DFT results

triclinic Cu<sub>2</sub>InAlS<sub>3</sub>Se (P1) was studied in HSE, where its lattice constant a equals 5.514 Å, its lattice constant b equals 5.506 Å, its lattice constant c equals 6.714 Å, its density equals 4.440 g/cm³, its mean distance to the nearest neighbour equals 2.324 Å and its mean distance from Se to its 4 nearest neighbours equals 2.471 Å.
Cl at the S position (ClS) (site 2 of 2) in rhombohedral Y<sub>8</sub>C<sub>3</sub>NS<sub>4</sub> (R-3m) (1 in every 8 substituted) was studied in r²SCAN, where its lattice constant a equals 7.378 Å, its lattice constant c equals 19.01 Å, its mean distance from the doped site to its 6 nearest neighbours equals 2.881 Å and its change in volume per atom equals 0.084 %.
YGeBi (Cmcm) was studied in r²SCAN, where its lattice constant a equals 4.446 Å, its lattice constant b equals 16.65 Å and its lattice constant c equals 4.160 Å.
Within HSE, orthorhombic PbTi<sub>2</sub>O<sub>5</sub> (lead titanium oxide) (Pmmn) is found to have a lattice constant a of 3.706 Å, a lattice constant b of 11.57 Å, a lattice constant c of 5.297 Å, a density of 5.596 g/cm³, a mean distance to the nearest neighbour of 1.900 Å and a shortest distance between two atoms of 1.693 Å.
Within GGA-PBEsol, monoclinic Mn-Fe compound Mn<sub>2</sub>Fe<sub>3</sub> (C2/m) is found to have a lattice constant a of 4.219 Å, a lattice constant b of 2.437 Å, a lattice constant c of 10.06 Å, a density of 8.995 g/cm³, a mean distance to the nearest neighbour of 2.431 Å and a mean distance from Fe to its 12 nearest neighbours of 2.436 Å.
Within GGA-PBEsol, tetragonal Zr-Fe-Au compound Zr<sub>3</sub>Fe<sub>2</sub>Au (P4/mmm) is found to have a lattice constant a of 3.083 Å, a lattice constant c of 10.47 Å, a density of 9.718 g/cm³, a mean distance to the nearest neighbour of 2.747 Å and a shortest distance between two atoms of 2.692 Å.
Within GGA-PBEsol, orthorhombic Sc<sub>5</sub>AsSe<sub>4</sub> (Immm) is found to have a lattice constant a of 3.823 Å, a lattice constant b of 5.389 Å, a lattice constant c of 19.10 Å, a density of 5.196 g/cm³, a mean distance to the nearest neighbour of 2.683 Å and a shortest distance between two atoms of 2.655 Å.
monoclinic ZrHfS<sub>3</sub>Se (Cm) was studied in r2SCAN+D3(BJ), where its lattice constant a equals 24.67 Å, its lattice constant b equals 3.674 Å, its lattice constant c equals 6.362 Å, its density equals 5.302 g/cm³, its mean distance to the nearest neighbour equals 2.559 Å and its β of the conventional cell equals 104.9 °.
Within r²SCAN, tetragonal Pd-Ag-Cu compound Pd<sub>3</sub>AgCu<sub>2</sub> (P4/mmm) is found to have a lattice constant a of 2.964 Å and a lattice constant c of 9.696 Å.
Within GGA-PBEsol, Al substituting for Zn in FeIr2Zn (P4/mmm) (1 in 8) is found to have a lattice constant a of 2.726 Å, a lattice constant c of 7.059 Å, a mean distance from the doped site to its 12 nearest neighbours of 2.693 Å and a change in volume per atom of 0.101 %.
Within r²SCAN, cubic Hf-Rh-Cu-Zn compound HfRhCuZn (F-43m) is found to have a lattice constant a of 6.213 Å.
Within r²SCAN, tetragonal In<sub>2</sub>Ga<sub>2</sub>PAs<sub>3</sub> (P-4m2) is found to have a lattice constant a of 4.121 Å and a lattice constant c of 11.72 Å.
Pb at the Mg position (PbMg) in triclinic Ba-Mg-Au compound Ba<sub>5</sub>Mg<sub>4</sub>Au<sub>4</sub> (P-1) (1 in every 8 substituted) was studied in GGA-PBEsol, where its lattice constant a equals 4.717 Å, its lattice constant b equals 9.266 Å, its lattice constant c equals 9.417 Å, its mean distance from the doped site to its 8 nearest neighbours equals 3.143 Å and its change in volume per atom equals 0.738 %.
monoclinic BaAg<sub>2</sub>SiSe<sub>2</sub>Te<sub>2</sub> (C2) was studied in r²SCAN, where its lattice constant a equals 10.16 Å, its lattice constant b equals 8.551 Å and its lattice constant c equals 7.281 Å.
Within r2SCAN+D3(BJ), As at the Se position (AsSe) (site 5 of 5) in trigonal ZrSSe (P3m1) (1 in every 15 substituted) is found to have a lattice constant a of 3.723 Å, a lattice constant c of 29.92 Å, a mean distance from the doped site to its 3 nearest neighbours of 2.658 Å and a change in volume per atom of -0.705 %.
rhombohedral Ga<sub>5</sub>Al<sub>3</sub>N<sub>8</sub> (gallium aluminum nitride) (R3m) was studied in GGA-PBEsol, where its lattice constant a equals 3.149 Å and its lattice constant c equals 61.72 Å.
Vanadium at the Nb position (site 1 of 2) in monoclinic NbWS<sub>4</sub> (niobium tungsten sulfide) (Cm) (1 in every 6 substituted) was studied in r2SCAN+D3(BJ), where its lattice constant a equals 5.610 Å, its lattice constant b equals 3.239 Å, its lattice constant c equals 24.49 Å, its mean distance from the doped site to its 6 nearest neighbours equals 2.391 Å and its change in volume per atom equals -0.106 %.
ThSi2-type YSi2 (I41/amd) was studied in r²SCAN, where its lattice constant a equals 3.994 Å and its lattice constant c equals 14.40 Å. Experiment gives YSi2 (I41/amd) a = 4.04, c = 13.42 Å (alpha-ThSi2 type).
tetragonal Sr<sub>2</sub>TaO<sub>4</sub> (strontium tantalum oxide) (I4/mmm) was studied in r²SCAN, where its lattice constant a equals 4.007 Å, its lattice constant c equals 12.68 Å, its density equals 6.853 g/cm³, its mean distance to the nearest neighbour equals 2.138 Å and its shortest distance between two atoms equals 2.004 Å.
Within r²SCAN, As substituting for Te (next to 4 Cd) in BeCd4Te5 (I-4) (1 in 20) is found to have a lattice constant a of 10.01 Å, a lattice constant c of 6.359 Å, a mean distance from the doped site to its 4 nearest neighbours of 2.587 Å and a change in volume per atom of -1.140 %.
orthorhombic Y-Co-Ni compound Y<sub>2</sub>Co<sub>5</sub>Ni<sub>5</sub> (Pmmm) was studied in GGA-PBEsol, where its lattice constant a equals 3.942 Å, its lattice constant b equals 4.741 Å and its lattice constant c equals 8.407 Å.
Within r²SCAN, Sn substituting for Rh in VRh3 (Pm-3m) (1 in 24) is found to have a lattice constant a of 3.793 Å, a mean distance from the doped site to its 12 nearest neighbours of 2.757 Å and a change in volume per atom of 1.546 %.
Within r²SCAN, tetragonal Mg-La-Ag compound Mg<sub>4</sub>La<sub>5</sub>Ag (P4/mmm) is found to have a lattice constant a of 3.957 Å and a lattice constant c of 19.60 Å.
Within r²SCAN, tetragonal Mg<sub>2</sub>NF (I4<sub>1</sub>/amd) is found to have a lattice constant a of 4.161 Å, a lattice constant c of 10.04 Å, a density of 3.118 g/cm³, a mean distance to the nearest neighbour of 2.114 Å and a shortest distance between two atoms of 2.114 Å. In the lab, it shows a = 4.186, c = 10.042 Å (diffraction) and a density of 3.07 g/cm³ (tetragonal, X-ray density, powder X-ray diffraction).
Within r²SCAN, monoclinic Ti-Ga-Sn compound Ti<sub>2</sub>GaSn<sub>3</sub> (Pm) is found to have a lattice constant a of 3.894 Å, a lattice constant b of 4.027 Å, a lattice constant c of 7.812 Å, a density of 7.300 g/cm³, a mean distance to the nearest neighbour of 2.832 Å and a mean distance from Sn to its 12 nearest neighbours of 3.085 Å.
Within r²SCAN, Te substituting for P in BaMg2P2 (I4/mmm) (1 in 18) is found to have a lattice constant a of 4.256 Å, a lattice constant c of 13.50 Å, a mean distance from the doped site to its 4 nearest neighbours of 2.855 Å and a change in volume per atom of 1.342 %.
calcite-type titanium borate (R-3c) was studied in r²SCAN, where its lattice constant a equals 4.671 Å and its lattice constant c equals 14.83 Å. When TiBO3 (R-3c) is measured, a = 4.672, c = 14.949 Å (diffraction).
Zr at the Sn position (ZrSn) in L12 Ni<sub>3</sub>Sn (Pm-3m) (1 in every 8 substituted) was studied in r²SCAN, where its lattice constant a equals 3.691 Å, its mean distance from the doped site to its 12 nearest neighbours equals 2.616 Å and its change in volume per atom equals 0.229 %.
Within r²SCAN, Zn at the Pt position (ZnPt) in orthorhombic La-Pt-Al compound LaPtAl (Pnma) (1 in every 8 substituted) is found to have a lattice constant a of 7.399 Å, a lattice constant b of 4.539 Å, a lattice constant c of 7.821 Å, a mean distance from the doped site to its 9 nearest neighbours of 3.005 Å and a change in volume per atom of 0.512 %.
orthorhombic Ba-Pt-Cu compound Ba<sub>2</sub>Pt<sub>5</sub>Cu<sub>5</sub> (Pmmm) was studied in r²SCAN, where its lattice constant a equals 4.090 Å, its lattice constant b equals 5.570 Å and its lattice constant c equals 9.350 Å.
Co at the Li position (CoLi) in rhombohedral LiMgH<sub>3</sub> (lithium magnesium hydride) (R-3) (1 in every 8 substituted) was studied in r²SCAN, where its lattice constant a equals 4.928 Å, its lattice constant c equals 13.12 Å, its mean distance from the doped site to its 6 nearest neighbours equals 1.811 Å and its change in volume per atom equals -3.105 %.
Within r²SCAN, Sn at the Ti position (SnTi) (14-fold site) in tetragonal Ti<sub>6</sub>In<sub>2</sub>N (titanium indium nitride) (P4/mmm) (Sn doping level: 4.17%) is found to have a lattice constant a of 4.222 Å, a lattice constant c of 8.274 Å, a mean distance from the doped site to its 2 nearest neighbours of 2.284 Å and a change in volume per atom of 1.822 %.